Ga5AlN6 [R3], uniaxial [0001] strain of -0.5% by r²SCAN => lattice parameter a 5.502 Å, cell parameter along the c axis 15.41 Å, calculated density 5.668 g/cm³, nearest-neighbor distance averaged over all atoms 1.921 Å, minimum distance from Ga to its nearest neighbors 1.940 Å, longest Ga bond length in the first coordination shell 1.956 Å
hcp Re [P63/mmc], +0.8% uniaxial strain along [1-100] by PBE => lattice parameter a 2.787 Å, cell parameter along the c axis 4.473 Å, calculated density 20.66 g/cm³, nearest-neighbor distance averaged over all atoms 2.752 Å, minimum distance from Re to its nearest neighbors 2.752 Å, longest Re bond length in the first coordination shell 2.787 Å [measured: unstrained Re (hcp, P63/mmc): a = 2.761, c = 4.458 Å (X-ray diffraction); unstrained Re (hexagonal close-packed, P63/mmc): density 21.04 g/cm³]
SiGe [Cc], -2% isotropic strain within the (010) plane by PBEsol => lattice parameter a 7.705 Å, unit cell dimension b 15.89 Å, cell parameter along the c axis 6.669 Å, calculated density 4.014 g/cm³, nearest-neighbor distance averaged over all atoms 2.358 Å, minimum distance from Ge to its nearest neighbors 2.367 Å
In5AlP6 [P-4m2], -1.2% uniaxial strain along [001] by PBE => lattice parameter a 4.173 Å, cell parameter along the c axis 17.44 Å, calculated density 4.303 g/cm³, nearest-neighbor distance averaged over all atoms 2.531 Å, minimum distance from In to its nearest neighbors 2.565 Å, longest In bond length in the first coordination shell 2.575 Å
Ta2W2Se7Te [P1] by r2SCAN+D3(BJ) (remark: doubtful: the cells may differ in a second way, such as a distortion that only some of them made, so their differences needn't come from the stated change) => lattice parameter a 3.404 Å, unit cell dimension b 5.905 Å, cell parameter along the c axis 13.54 Å, nearest-neighbor distance averaged over all atoms 2.568 Å, minimum distance from Se to its nearest neighbors 2.544 Å, longest Se bond length in the first coordination shell 2.598 Å
GaAlSe3 [C2/m] by PBE => lattice parameter a 16.45 Å, unit cell dimension b 3.853 Å, cell parameter along the c axis 7.461 Å, calculated density 4.807 g/cm³, nearest-neighbor distance averaged over all atoms 2.467 Å, lattice parameter β (conventional cell) 102.8 °
Sn5Ge11 [Pmm2], +1.5% isotropic strain within the (010) plane by PBEsol => lattice parameter a 4.271 Å, unit cell dimension b 16.70 Å, cell parameter along the c axis 6.043 Å, calculated density 5.365 g/cm³, nearest-neighbor distance averaged over all atoms 2.531 Å, minimum distance from Sn to its nearest neighbors 2.646 Å
BiTeI (bismuth tellurium iodide), sheet by PBEsol => lattice parameter a 4.326 Å, nearest-neighbor distance averaged over all atoms 3.095 Å, z_max − z_min of the atomic positions 3.762 Å, minimum distance from Te to its nearest neighbors 3.026 Å, longest Te bond length in the first coordination shell 3.026 Å
BaAl2HfO6 [P4/mmm], pressurized to 20 GPa by PBEsol => lattice parameter a 3.633 Å, cell parameter along the c axis 7.219 Å, calculated density 8.118 g/cm³, nearest-neighbor distance averaged over all atoms 1.942 Å, minimum distance from Ba to its nearest neighbors 2.569 Å, longest Ba bond length in the first coordination shell 2.751 Å
Pd2Si (dipalladium silicide) [P6_3/mmc], pressurized to 6 GPa by PBE => lattice parameter a 4.174 Å, cell parameter along the c axis 5.560 Å, calculated density 9.539 g/cm³, nearest-neighbor distance averaged over all atoms 2.533 Å, ⟨d⟩ from the Si site to its 11 NNs 2.680 Å [measured: Pd2Si (P-62m) at ambient pressure: density 9.59 g/cm³]
Co4GeSi3 [R3], -1% uniaxial strain along [1-100] by PBE => lattice parameter a 6.293 Å, cell parameter along the c axis 7.840 Å, calculated density 7.228 g/cm³, nearest-neighbor distance averaged over all atoms 2.333 Å, minimum distance from Si to its nearest neighbors 2.312 Å, longest Si bond length in the first coordination shell 2.813 Å
Rb4V2O7 [C2/m] by PBE+U => lattice parameter a 10.83 Å, unit cell dimension b 6.581 Å, cell parameter along the c axis 7.660 Å, lattice parameter β (conventional cell) 102.3 °
CdI2 (cadmium diiodide), sheet by PBEsol => lattice parameter a 4.224 Å, nearest-neighbor distance averaged over all atoms 2.976 Å, z_max − z_min of the atomic positions 3.412 Å
Ru3SiGe4 [P3m1], -1.5% isotropic strain within the (0001) plane by r²SCAN => lattice parameter a 3.840 Å, cell parameter along the c axis 10.89 Å, calculated density 7.423 g/cm³, nearest-neighbor distance averaged over all atoms 2.413 Å, minimum distance from Si to its nearest neighbors 2.374 Å, longest Si bond length in the first coordination shell 2.574 Å
ZrVTe8 [P422], uniaxial [110] strain of +1% by PBEsol => lattice parameter a 6.460 Å, cell parameter along the c axis 6.869 Å, calculated density 6.737 g/cm³, nearest-neighbor distance averaged over all atoms 2.828 Å, minimum distance from Te to its nearest neighbors 2.816 Å, longest Te bond length in the first coordination shell 2.937 Å
ZrPd6Ge3Si3 [P-6m2] by PBEsol => lattice parameter a 5.415 Å, cell parameter along the c axis 7.919 Å, calculated density 8.522 g/cm³, nearest-neighbor distance averaged over all atoms 2.508 Å
SnSiO4 [C222_1], +1% isotropic strain within the (001) plane by PBEsol => lattice parameter a 7.263 Å, unit cell dimension b 7.286 Å, cell parameter along the c axis 7.446 Å, calculated density 3.554 g/cm³, nearest-neighbor distance averaged over all atoms 1.693 Å, minimum distance from O to its nearest neighbors 1.643 Å
Co4Ni3Cu [Pmmm] by LDA => lattice parameter a 3.400 Å, unit cell dimension b 3.512 Å, cell parameter along the c axis 6.804 Å, calculated density 9.717 g/cm³, nearest-neighbor distance averaged over all atoms 2.397 Å, minimum distance from Cu to its nearest neighbors 2.426 Å
HfWO4 [P4/mmm], +2% isotropic strain within the (110) plane by PBEsol => lattice parameter a 3.546 Å, cell parameter along the c axis 4.954 Å, calculated density 11.37 g/cm³, nearest-neighbor distance averaged over all atoms 2.145 Å, minimum distance from W to its nearest neighbors 2.136 Å, longest W bond length in the first coordination shell 2.136 Å
CrPCl [P-6m2] by rev-vdW-DF2 => lattice parameter a 3.477 Å, cell parameter along the c axis 11.54 Å, calculated density 3.256 g/cm³, nearest-neighbor distance averaged over all atoms 2.397 Å, minimum distance from P to its nearest neighbors 2.239 Å, longest P bond length in the first coordination shell 2.299 Å
BiRuO3 [R3c], +3% isotropic strain within the (0001) plane by PBEsol => lattice parameter a 5.907 Å, cell parameter along the c axis 12.05 Å, calculated density 9.797 g/cm³, nearest-neighbor distance averaged over all atoms 2.132 Å, minimum distance from Bi to its nearest neighbors 2.410 Å, longest Bi bond length in the first coordination shell 2.451 Å
RbLi7Co2O6 [C2/m] by PBE+U => lattice parameter a 10.17 Å, unit cell dimension b 3.667 Å, cell parameter along the c axis 10.03 Å, lattice parameter β (conventional cell) 93.20 °
GeSi3C4 [R3m], pressurized to 5 GPa by PBEsol => lattice parameter a 2.907 Å, cell parameter along the c axis 34.78 Å, calculated density 4.011 g/cm³, nearest-neighbor distance averaged over all atoms 1.817 Å, minimum distance from C to its nearest neighbors 1.744 Å, longest C bond length in the first coordination shell 1.974 Å
In5AlN6 [P-4m2], +1.5% isotropic strain within the (001) plane by r²SCAN => lattice parameter a 3.505 Å, cell parameter along the c axis 14.44 Å, calculated density 6.412 g/cm³, nearest-neighbor distance averaged over all atoms 2.112 Å, minimum distance from N to its nearest neighbors 1.959 Å, longest N bond length in the first coordination shell 2.169 Å
KSbF6 [P42/mcm] by PBEsol => lattice parameter a 5.246 Å, cell parameter along the c axis 9.818 Å, calculated density 3.378 g/cm³, nearest-neighbor distance averaged over all atoms 1.995 Å, minimum distance from Sb to its nearest neighbors 1.905 Å, longest Sb bond length in the first coordination shell 1.913 Å [measured: a = 5.16, c = 10.07 Å (single crystal, single-crystal X-ray diffraction); KSbF6 (cubic, Ia-3): density 3.457 g/cm³]
Ni6BSi2 [P-62m], -1% isotropic strain within the (0001) plane by PBE => lattice parameter a 6.073 Å, cell parameter along the c axis 2.905 Å, calculated density 7.502 g/cm³, nearest-neighbor distance averaged over all atoms 2.232 Å, minimum distance from Ni to its nearest neighbors 2.076 Å, longest Ni bond length in the first coordination shell 2.905 Å [measured: unstrained Ni6BSi2 (P-62m): a = 6.105, c = 2.895 Å (diffraction)]
W3Ge2Si4 [Cm], +1.5% isotropic strain within the (001) plane by r²SCAN => lattice parameter a 8.695 Å, unit cell dimension b 3.298 Å, cell parameter along the c axis 9.720 Å, calculated density 10.45 g/cm³, nearest-neighbor distance averaged over all atoms 2.622 Å, minimum distance from Ge to its nearest neighbors 2.618 Å
Y3TlZnP4 [P-43m], pressurized to 1 GPa by PBE => lattice parameter a 6.436 Å, calculated density 4.114 g/cm³, nearest-neighbor distance averaged over all atoms 2.629 Å, minimum distance from Zn to its nearest neighbors 2.494 Å, longest Zn bond length in the first coordination shell 2.494 Å, ΔV/V -2.377 %
Cs2LiBiBr6 [Fm-3m] by PBEsol => lattice parameter a 11.05 Å, calculated density 4.725 g/cm³, nearest-neighbor distance averaged over all atoms 2.951 Å, minimum distance from Cs to its nearest neighbors 3.909 Å, longest Cs bond length in the first coordination shell 3.909 Å
Pb4SnSe4Te [R3m], -0.75% isotropic strain within the (0001) plane by rev-vdW-DF2 => lattice parameter a 4.358 Å, cell parameter along the c axis 54.19 Å, calculated density 7.775 g/cm³, nearest-neighbor distance averaged over all atoms 3.073 Å, minimum distance from Pb to its nearest neighbors 3.074 Å, longest Pb bond length in the first coordination shell 3.224 Å
Nb4AsP3 [Pmm2] by PBEsol => lattice parameter a 3.338 Å, unit cell dimension b 3.357 Å, cell parameter along the c axis 11.38 Å, calculated density 7.028 g/cm³, nearest-neighbor distance averaged over all atoms 2.528 Å, minimum distance from P to its nearest neighbors 2.511 Å
W3Hf5Si6Ge2 [Pmm2], uniaxial [010] strain of -1.2% by PBEsol => lattice parameter a 3.231 Å, unit cell dimension b 8.007 Å, cell parameter along the c axis 10.20 Å, calculated density 11.06 g/cm³, nearest-neighbor distance averaged over all atoms 2.626 Å, minimum distance from Ge to its nearest neighbors 2.589 Å